First-principles data

1. (11-20) CaHgF2I2 surface in R-3m, film thickness 5.9 Å: WC ionization energy 5.72 eV
2. Ga4SnO8 in C2/m, Pb substituting for Ga (4-fold site), 1 in 8: PBE+D3 (remark: doubtful: it includes the strain energy of another functional's geometry) substitution energy 3.41 eV
3. ordered TiSi0.75Ge0.25 in Fmmm: LDA density of states within about 0.4 eV of the Fermi level 0.642 states/eV per atom
4. ordered SnS0.4Se0.6 in R-3m: SevenNet-0 (machine-learned potential) formation energy -0.43 eV/atom
5. 2H-TaS2, freestanding sheet, 5-layer-thick film: optB88-vdW density of states within about 0.2 eV of the Fermi level 0.763 states/eV per atom
6. TaSbNbVO10 in Pm: PET-MAD-S 1.6 (machine-learned potential) (remark: doubtful: the cell and its end members may not have kept one structure) energy of mixing from Ta2NbVO10 and Sb2NbVO10 in the Pm structure 1.766 meV/atom
7. Al6PAs3Sb2 in Cm: PBE lattice constant a 17.98 Å, lattice constant b 4.144 Å, lattice constant c 8.305 Å
8. InGaAsSb in R3m: LDA density of states within about 0.2 eV of the Fermi level 0.108 states/eV per atom
9. CuPt-ordered GaP0.5As0.5, neutral arsenic on the phosphorus site (As_P), 28-atom supercell, referenced to the pure elements: PBE formation energy 0.08 eV
10. Be3ZnO4 in Amm2, neutral beryllium-site vacancy (V_Be) (site 2 of 2), 32-atom supercell: PBE net spin moment of the cell 1.953 μB, largest spin moment on one atom 0.284 μB
11. BeSnAs2 in R3m, (11-20) surface, 7.9 Å film: LDA surface energy 0.80 J/m2
12. Ag3Ge in P-6m2, (11-20) surface, 8.6 Å film: LDA mean distance to the nearest neighbour 2.708 Å, distance between the film's outermost nuclei 7.247 Å, shortest distance between two atoms 2.663 Å
13. Ti2Co3Ga in P63/mmc: SevenNet-0 (machine-learned potential) volume 12.9 Å³/atom
14. (010) ordered Sb2Se1.5Te1.5 surface in C2/m, film thickness 8.3 Å: PBEsol electron affinity 4.16 eV
15. HfPtS4 in P2/m, freestanding sheet, 1 monolayer: PBE+D3(BJ) (remark: doubtful: the cell's symmetry or starting geometry may have kept it from a lower structure) cleavage energy 0.45 J/m2
16. ordered Ta0.25Nb0.75N in C2, neutral niobium on the tantalum site (Nb_Ta), 32-atom supercell, referenced to the pure elements: vdW-DF-cx (remark: doubtful: it includes the strain energy of another functional's geometry) formation energy -0.03 eV
17. ordered Al0.25In0.75P in P-43m, neutral indium on the aluminum site (In_Al), 32-atom supercell: r²SCANh calculated widest gap near the Fermi level 2.100 eV, calculated gap between filled and empty levels 2.100 eV; vs measured: Al0.25In0.75P (alloy, P63mc): band gap 2.05 eV (nanostructure, 300 K, cathodoluminescence)
18. GaP, (10-10) film, about 10 Å thick, with As for the outermost P: AM05 electron affinity 3.66 eV
19. InAl3O6 in R3: PBE0 calculated widest gap near the Fermi level 5.981 eV, calculated gap between filled and empty levels 5.981 eV
20. gamma-Ge3N4: MACE-MPA-0 (machine-learned potential) formation energy 0.02 eV/atom; vs measured: Ge3N4 (phase not stated): formation enthalpy -15.7 kcal/mol (298 K)
21. antifluorite Li2Te, arsenic replacing tellurium (As_Te), 25% As substitution: PBEsol (remark: doubtful: the moment doesn't fit the electron count, so bands are partly filled on this k-mesh) net spin moment of the cell 0.531 μB, largest spin moment on one atom 0.135 μB
22. (110) MoNi4 surface in I4/m, film thickness 4.1 Å: PET-OMat-S (machine-learned potential) surface energy 2.56 J/m2
23. MoSeTe in Cm, freestanding sheet, 1 monolayer: r2SCAN (remark: doubtful: it includes the strain energy of another functional's geometry) formation energy -0.50 eV/atom
24. CdBe4S3Se2 in Cm, neutral Be vacancy (site 2 of 4), 30-atom cell: r2SCAN mean outward shift of the defect site's first shell of neighbours 0.069 Å, largest shift of a host atom 0.083 Å